LaPd6Ge4 in P-6m2, No. 187 by r2SCAN → elastic constant C11 204 GPa, elastic constant C12 122 GPa, elastic constant C13 119 GPa, elastic constant C33 191 GPa, elastic constant C44 44.4 GPa
CaAl7 in Fm-3m by r2SCAN → formation energy from the elements 0.01 eV/atom
ScZrPd14 in P4/mmm by r2SCAN → reflectance trough wavelength 660 nm, reflectance at the dip 53 %
YHBr3 in P2/c, No. 13 by r2SCAN+rVV10 → in-plane electron effective mass 1.9 m₀, electron DOS effective mass 4.0 m₀, effective density of states at the conduction band edge at 300 K 2e+20 cm^-3, ΔE to next CB 0.18 eV, hole effective mass m_h* 2.3 m₀, effective mass of holes within the layers 6.4 m₀
Ca2TiPt4Ge3 in P-4m2, No. 115 by r2SCAN → mean Bader basin volume V_Bader of Ca 13.2 Å3, mean Bader basin volume V_Bader of Ti 10.9 Å3, mean Bader basin volume V_Bader of Pt 24.4 Å3, mean Bader basin volume V_Bader of Ge 16.9 Å3
CmCoH4 in Cmcm by r2SCAN → first-neighbor distance r(Co–H) 1.65 Å, closest curium–hydrogen separation 2.32 Å
Ag4HfTe4 in I-42m, No. 121 by HSE06 → calculated bandgap energy 2.32 eV
Cu3Au-type Mn3Ge by r2SCAN → d ln M/d ln V 0.92, bulk modulus B 84.1 GPa [measured: Mn3Ge (hexagonal kagome, antiferromagnetic, P63/mmc): bulk modulus = 65.9 GPa (single crystal, 300 K, resonant ultrasound spectroscopy)]